DFT results

We ran PBEsol on orthorhombic Ag2BaS4Sn (I222, orthorhombic) and found that its lattice constant a is 6.763 angstrom, its cell parameter along the b axis is 7.105 angstrom and its c is 8.083 angstrom. When Ag2BaS4Sn (I222) is measured, a = 6.885, b = 7.122, c = 8.136 Å (single crystal, single-crystal X-ray diffraction, on the paper's own axes). When CoTa2O6 (P42/mnm) is calculated with PBE, the lattice constant a is 4.803 angstrom and the c is 9.121 angstrom. As measured, it has a = 4.73, c = 9.16 Å (trirutile). When α-VIr (Cmmm) is calculated with r²SCAN-L, the lattice constant a is 5.791 angstrom, the cell parameter along the b axis is 6.754 angstrom and the c is 2.817 angstrom. Experiment gives it a = 5.791, b = 6.756, c = 2.796 Å (diffraction, on the paper's own axes). We ran HSE06 on orthorhombic Ge3NaP3 (Pmc2_1, orthorhombic) and found that its lattice constant a is 3.624 angstrom, its cell parameter along the b axis is 8.465 angstrom and its c is 10.459 angstrom. As measured, it has a = 3.628, b = 8.407, c = 10.332 Å (93 K, diffraction, on the paper's own axes). We ran B3LYP on trigonal EuP2Zn2 (P-3m1, trigonal) and found that its lattice constant a is 4.147 angstrom and its c is 7.126 angstrom. Experimentally, EuP2Zn2 (P-3m1) has a = 4.085, c = 7.002 Å (trigonal anti-La2O3 (CaAl2Si2) type, single crystal, 213 K, single-crystal X-ray diffraction). When tetragonal Au2Sc (I4/mmm, tetragonal) is calculated with HSE06, the lattice constant a is 3.529 angstrom and the c is 8.829 angstrom. Experiment gives it a = 3.508, c = 8.725 Å (MoSi2 type). We ran vdW-DF-cx on Fe3Al2Si4 (Cmcm) and found that its lattice constant a is 3.636 angstrom, its cell parameter along the b axis is 12.150 angstrom and its c is 10.016 angstrom. Measurements on it find a = 3.669, b = 12.385, c = 10.147 Å (293 K, diffraction, on the paper's own axes). When rock-salt YSb (Fm-3m) is calculated with RPBE, the lattice constant a is 6.263 angstrom. As measured, it has a = 6.165 Å (single crystal, 293 K, single-crystal X-ray diffraction). We ran MS2 on orthorhombic NiS5Ta2 (Cmcm, orthorhombic) and found that its lattice constant a is 3.403 angstrom, its cell parameter along the b axis is 13.091 angstrom and its c is 15.065 angstrom. Experimentally, it has a = 3.415, b = 12.146, c = 15.097 Å (orthorhombic, earlier experimental structure determination, on the paper's own axes). When skutterudite As3Co (Im-3, cubic) is calculated with r²SCAN+rVV10, the lattice constant a is 8.175 angstrom. When it is measured, a = 8.2 Å (skutterudite). We ran r²SCAN+D4 on Ba2GdNbO6 double perovskite (I4/m, tetragonal) and found that its lattice constant a is 5.979 angstrom and its c is 8.549 angstrom. In the lab, Ba2GdNbO6 (I4/m) shows a = 5.996, c = 8.515 Å (powder, 295 K, combined synchrotron X-ray and neutron Rietveld refinement). We ran LAK on high-temperature Ge3Ru2 and found that its lattice constant a is 5.806 angstrom and its c is 9.355 angstrom. As measured, it has a = 5.67, c = 9.184 Å (diffraction).